DFT results

Crystal & Space group & Case & Functional & Atomic volume [Å^3/atom] & experiment \\
\hline
Al & Fm-3m & -0.8% biaxial strain in the (111) plane & SevenNet-l3i5 (machine-learned potential) & 16.4 & unstrained Al (Fm-3m): volume 16.60 Å³/atom (diffraction) \\
C15 CaAl$_2$ & Fd$\bar{3}$m & - & PET-OMAD-S (machine-learned potential) & 20.9 & volume 21.49 Å³/atom (diffraction) \\
SrAlSiH & P3m1 & biaxially strained by -1.5% in the (0001) plane & GGA-PBE & 18.8 & - \\
SnSi$_7$ & R3m & - & PET-OMAD-S (machine-learned potential) & 21.6 & - \\
hcp ruthenium & - & - & GGA-PBE & 13.8 & volume 13.55 Å³/atom (diffraction) \\
B3 zinc oxide & - & biaxially strained by +2% in the (111) plane & GGA-PBEsol & 12.0 & unstrained ZnO (P63mc): volume 11.90 Å³/atom (298 K, diffraction) \\
WMoCSi & Pmm2 & - & r²SCAN & 12.9 & - \\
PbSn$_2$ & Fm$\bar{3}$m & - & PET-OMAD-S (machine-learned potential) & 32.8 & - \\
Na$_7$LiS$_4$ & P$\bar{4}$3m & - & PET-OMAD-S (machine-learned potential) & 22.1 & - \\
Heusler VFe$_2$Al & - & - & PET-OMAD-S (machine-learned potential) & 11.2 & - \\
ZrSiC$_2$ & R3m & - & rev-vdW-DF2 & 13.4 & - \\
gamma-titanium aluminide & - & under an applied pressure of 8 GPa & r²SCAN & 15.1 & - \\
hafnium & Fm$\bar{3}$m & - & GGA-PBEsol & 21.6 & Hf (P63/mmc): volume 22.35 Å³/atom (diffraction) \\
InGaAlP$_3$ & P3m1 & uniaxial strain ε = +0.8% along [0001] & GGA-PBEsol & 22.0 & - \\
α-Sn & Fd-3m & at 4 GPa & GFN1-xTB (tight binding) & 32.4 & Sn (Fd-3m) at ambient pressure: volume 34.19 Å³/atom (diffraction) \\
rock-salt scandium monosulfide & - & under an applied pressure of 2 GPa & r²SCAN & 17.3 & ScS (Fm-3m) at ambient pressure: volume 17.23 Å³/atom (diffraction) \\